Simulation summary

Ag4Cu3 in C2/m, (100) surface, 9.4 Å film | DFT (LDA) (remark: doubtful: it includes the strain energy of another functional's geometry) | surface energy per unit area 1.44 J m⁻²
Sr2CoTcO6 in I4/m, (100) surface, 10.9 Å film | HISS (remark: not the ground state; doubtful: this k-mesh is coarse for a metal) | ionization energy 6.50 eV
ScPd6Ga2 in C2/m, (010) surface, 6.7 Å film | DFT (r2SCAN) | N(E) within ~0.2 eV of EF 0.404 states/eV per atom
In2S3 in Pbam, sheet, 1 layer | r²SCAN+D3(BJ) | harmonic mean of the directional hole effective masses 0.669 m_e
Nb2Ru3In in P4/mmm, (110) facet, 9.0 Å thick film | hybrid DFT (HSE06) | N(E) within ~0.2 eV of EF 0.374 states/eV per atom
CaCuO2 in Cmmm | SevenNet-0 (machine-learned potential) | V/N 12.0 Å³ per atom
BaSrBi2O6 in Cm | hybrid DFT (HSE06) | calculated density 7.673 g/cc | average nearest-neighbor distance ⟨dNN⟩ 2.222 angstrom | unit-cell parameter a 10.47 angstrom | lattice parameter b 6.097 angstrom | lattice constant c 6.116 angstrom | interaxial angle β in the conventional cell 125.0 degrees
double perovskite Sr2InReO6 | DFT (r2SCAN) | largest atomic spin magnetic moment 1.093 μ_B
RbMgH2F in P4/mmm, neutral vacant Mg site (VMg), 40-atom host supercell | DFT (PBEsol) (remark: doubtful: the moment doesn't fit the electron count, so bands are partly filled on this k-mesh) | calculated largest gap near EF 3.053 eV | calculated HOMO-LUMO gap 0.000 eV
tetragonal PTO, Se replacing Pb (SePb), 1 out of 6 | DD-PBE0 | calculated HOMO-LUMO gap 1.701 eV
CuGa3Al2O8 in Imm2 | hybrid DFT (HSE06) | calculated HOMO-LUMO gap 1.152 eV
scandium(III) telluride (Sc2Te3) in P21/m, (010) facet, 4.1 Å thick film | hybrid DFT (HSE06) | calculated lowest direct bandgap 2.150 eV
GaAlInN3 in Cc | DFT (r2SCAN) | strong-absorption onset (α = 10 μm⁻¹) 3.328 eV | 589 nm reflectivity 18.97 % | refractive index n (λ = 589 nm) 2.525 | refractive index n (λ = 193 nm) 2.466 | optical extinction coefficient at a wavelength of 193 nm 1.236
Sc5Co in C2/m, (110) surface, 12.4 Å film | DFT (r2SCAN) | work function Φ 2.88 eV
tristrontium silicate (Sr3SiO5) in P4/ncc | DD-RSH-CAM | calculated largest gap near EF 7.314 eV | calculated HOMO-LUMO gap 7.314 eV
MgLa2Ir3Ge4 in P-4m2, In replacing Mg (InMg), 1 out of 4 | AM05 (remark: doubtful: it includes the strain energy of another functional's geometry) | substitution energy E_sub 0.35 eV
Fe10Si, thin film exposing the (100) face, ≈10-Å-thick layer | optPBE-vdW | calculated band gap 0.00 eV
CaLaZnIn, thin film exposing the (110) face, thickness of about 8 Å, with substitution of the outermost Ca by Eu | hybrid DFT (HSE06) | N(E) within ~0.2 eV of EF 0.466 states/eV per atom | spin polarisation near the Fermi level 14.14 % | largest atomic spin magnetic moment 7.036 μ_B
MgCd2Se3 in Imm2, (010) facet, 6.4 Å thick film | hybrid DFT (HSE06) | EA 3.68 eV
lithium chloride (LiCl) in P63/mmc | DFT (PBEsol) | calculated lowest direct bandgap 6.334 eV; vs lab value: LiCl (Fm-3m): band gap 9.4 eV
K2TlFeO4 in I-4 | hybrid DFT (HSE06) (remark: not the ground state) | calculated band gap 2.21 eV
Mg3Y3PdCu2 in P-62m | DFT (r2SCAN) | N(E) within ~0.2 eV of EF 0.967 states/eV per atom
MgZn3O4 in Pmc21, P substituting for O (site 3 of 4), 1 in 16 | PBEsol+U (remark: doubtful) | net spin magnetic moment per cell 0.371 μ_B | largest atomic spin magnetic moment 0.097 μ_B
Ru6Ta3Mo3Ni4 in Fmm2 | N12 | N(E) within ~0.4 eV of EF 0.962 states/eV per atom